Calculated properties

Task: estimate the r2SCAN+rVV10 result for NaCl-type PrP.
Answer: cell volume per atom 26.2 A^3/atom
Experiment gives it a volume of 25.15 Å³/atom (diffraction).

Q: What does r2SCAN+U give for VMgLa2O6 [No. 148]?
A: The cell volume per atom is 11.9 A^3/atom.

Task: estimate the r²SCAN result for CN [Pnnm].
Answer: cell volume per atom 6.2 A^3/atom

Task: estimate the r2SCAN+rVV10 result for V2O5 [No. 12].
Answer: cell volume per atom 12.3 A^3/atom
In experiments on it, the volume is 12.42 Å³/atom (diffraction).

Q: What does r²SCAN give for fluorite-type In2Au?
A: The cell volume per atom is 23.6 A^3/atom.
In the lab, In2Au (Fm-3m) shows a volume of 22.91 Å³/atom (diffraction).

Task: estimate the r2SCAN+rVV10 result for Ti2MnS6 [No. 164].
Answer: cell volume per atom 18.9 A^3/atom

Q: What does r²SCAN give for Cu2InAlSe2S2 [P1]?
A: The cell volume per atom is 21.3 A^3/atom.

Task: estimate the r2SCAN+rVV10 result for Y2CBr2 [No. 166].
Answer: cell volume per atom 23.6 A^3/atom

Q: What does r²SCAN give for NiMnSe2 [P-3m1]?
A: The cell volume per atom is 17.8 A^3/atom.

Task: estimate the r²SCAN result for Bi3Mg2Sb3O14 [R-3m].
Answer: cell volume per atom 12.7 A^3/atom

Q: What does r²SCAN give for Ta2Ti3C4 [No. 12]?
A: The cell volume per atom is 11.6 A^3/atom.

Task: estimate the r²SCAN result for Sr3InB3O9 [No. 148].
Answer: cell volume per atom 12.3 A^3/atom

Task: estimate the r2SCAN+rVV10 result for AgRb2PS4 [No. 2].
Answer: cell volume per atom 26.6 A^3/atom

Task: estimate the r²SCAN result for BeKPO4 [No. 33].
Answer: cell volume per atom 12.5 A^3/atom
When BeKPO4 (Pna21) is measured, the volume is 12.51 Å³/atom (diffraction).

Q: What does r²SCAN give for Be3K4O5 [No. 15]?
A: The cell volume per atom is 14.6 A^3/atom.

Q: What does r²SCAN give for NbO(PO4) [Pna21]?
A: The cell volume per atom is 14.5 A^3/atom.
In experiments on NbO(PO4) (Pna21), the volume is 14.13 Å³/atom (diffraction).

Task: estimate the r²SCAN result for Mo3P [No. 121].
Answer: cell volume per atom 14.4 A^3/atom
In the lab, Mo3P (I-42m) shows a volume of 14.46 Å³/atom (173 K, diffraction).

Task: estimate the r²SCAN result for TlNaK2F6 [No. 225].
Answer: cell volume per atom 16.4 A^3/atom

Task: estimate the r²SCAN result for inverse spinel In2MgO4 [No. 74].
Answer: cell volume per atom 12.5 A^3/atom

Q: What does r2SCAN+rVV10 give for Ba2Sb2O2Se3 [No. 12]?
A: The cell volume per atom is 25.7 A^3/atom.

Q: What does r2SCAN+rVV10 give for Ga2Mg2Se5 [No. 164]?
A: The cell volume per atom is 23.2 A^3/atom.

Task: estimate the r²SCAN result for ZnKB3O6 [No. 2].
Answer: cell volume per atom 12.3 A^3/atom
Experimentally, ZnKB3O6 (P-1) has a volume of 12.24 Å³/atom (93 K, diffraction).

Task: estimate the r²SCAN result for tetragonal Na3PS4 [P-421c].
Answer: cell volume per atom 21.3 A^3/atom
Experiment gives it a volume of 21.44 Å³/atom (300 K, diffraction).

Q: What does r²SCAN give for IrNa4O4 [No. 87]?
A: The cell volume per atom is 13.2 A^3/atom.

Task: estimate the r2SCAN+U result for FeBiSr2O6 [No. 14].
Answer: cell volume per atom 13.3 A^3/atom

Task: estimate the r²SCAN result for Mn2YGe2 [No. 139].
Answer: cell volume per atom 18.1 A^3/atom

Q: What does r2SCAN+U+rVV10 give for Al2TiCl8 [C2/c]?
A: The cell volume per atom is 25.6 A^3/atom.
When it is measured, the volume is 26.76 Å³/atom (diffraction).

Task: estimate the r²SCAN result for AgRbF3 [No. 140].
Answer: cell volume per atom 16.5 A^3/atom
Experimentally, it has a volume of 16.94 Å³/atom (diffraction).

Q: What does r²SCAN give for AuYBa2O6 [No. 225]?
A: The cell volume per atom is 14.8 A^3/atom.

Task: estimate the r2SCAN+rVV10 result for Mo3Se2S4 [No. 187].
Answer: cell volume per atom 19.5 A^3/atom

Task: estimate the r2SCAN+rVV10 result for Hg3AsS4Cl [P63mc].
Answer: cell volume per atom 24.1 A^3/atom

Q: What does r²SCAN give for SrBi6V4O20 [P-1]?
A: The cell volume per atom is 14.9 A^3/atom.